* ZnSiPSb in I212121: mBEEF formation energy -0.10 eV per atom
* Ti3Ir2Ge3 in P-62m: PET-OMAD-S (machine-learned potential) formation energy -0.69 eV per atom
* InGa2Al2Sb5 in R3m, no. 160: DFT (r2SCAN) formation energy -0.23 eV per atom
* Cd4SbAsI2 in I-4: r2SCAN+SOC (remark: doubtful: it includes the strain energy of another functional's geometry) formation energy -0.41 eV per atom
* CaMg2Pt3 in P4/mmm: RPA@r2SCAN formation energy -0.81 eV per atom
* Hf3TaP4 in P3m1, no. 156: hybrid DFT (HSE06) formation energy -1.26 eV per atom
* Ti4CdC2P in P-6m2, no. 187: OFR2 formation energy -0.88 eV per atom
* LaBiScAlO6 in R3, no. 146: DFT (r2SCAN) formation energy -3.05 eV per atom
* BeHgZn2Te4 in P-4m2, no. 115: hybrid DFT (HSE06) formation energy -0.47 eV per atom
* RbKH2 in R3m, no. 160: SevenNet-0 (machine-learned potential) formation energy -0.19 eV per atom
* SnZr3STe7 in P3m1, no. 156: r2SCAN+rVV10 formation energy -0.92 eV per atom
* PdRhIn2 in Fm-3m, no. 225: hybrid DFT (HSE06) (remark: doubtful: it includes the strain energy of another functional's geometry) formation energy -0.65 eV per atom
* Ta3NbPt in Cm, no. 8: r2SCAN+SOC (remark: doubtful: it includes the strain energy of another functional's geometry) formation energy -0.22 eV per atom
* PdAu2In4 in R-3m, no. 166: hybrid DFT (HSE06) formation energy -0.34 eV per atom
* Cs2ZnGeCl6 in Fm-3m, no. 225: DFT (r2SCAN) (remark: doubtful: the cell's symmetry or starting geometry may have kept it from a lower structure) formation energy -1.62 eV per atom
* Y3AlSb4 in R3m: BLYP formation energy -0.69 eV per atom
* YTaO4 in C2/m, no. 12: r2SCAN+D3(BJ)-ATM formation energy -3.48 eV per atom [measured: YTaO4 (M' monoclinic, P2/c): formation enthalpy -2067 kJ/mol (powder, 298 K, oxide melt solution calorimetry with literature oxide enthalpies)]
* TaMnTe4 in P2/m, no. 10: DFT (LDA) (remark: doubtful: it includes the strain energy of another functional's geometry) formation energy -0.09 eV per atom
* MgHg3SeTe3 in R3m, no. 160: DFT (LDA) formation energy -0.31 eV per atom
* V2Cu2C in R-3m, no. 166: PET-OMat-S (machine-learned potential) formation energy -0.18 eV per atom
* Ti2MoAlN2 in Imm2, no. 44: DFT (LDA) formation energy -1.27 eV per atom
* Ta4V3 in P6/mmm, no. 191: hybrid DFT (HSE06) formation energy -0.08 eV per atom
* LaAuSe2 in C2/m, no. 12: r2SCAN+D4 (remark: doubtful: it includes the strain energy of another functional's geometry) formation energy -1.38 eV per atom
* Au2CdSiSe4 in I-42m, no. 121: PET-OMAD-S (machine-learned potential) formation energy -0.18 eV per atom
* Cd3Sn2Te5 in C2/m, no. 12: DFT (PBEsol) formation energy -0.28 eV per atom
* Cd3Zn3S2Se4 in P3m1, no. 156: vdW-DF3-opt1 formation energy -0.67 eV per atom
* Mg3Zr4Al in P4/mmm, no. 123: optB86b-vdW formation energy -0.01 eV per atom
* BaPtSb2 in P2/m: optB88-vdW formation energy -0.83 eV per atom
* Gd6As2PSb3 in C2/m, no. 12: DFT (PBEsol) formation energy -1.37 eV per atom
* TlKHgTe in F-43m, no. 216: hybrid DFT (HSE06) formation energy -0.53 eV per atom
* Cd2HgSTe2 in Imm2, no. 44: DFT (PBEsol) formation energy -0.33 eV per atom
* SnSSe in P3m1, no. 156: DFT (LDA) (remark: doubtful: it includes the strain energy of another functional's geometry) formation energy -0.41 eV per atom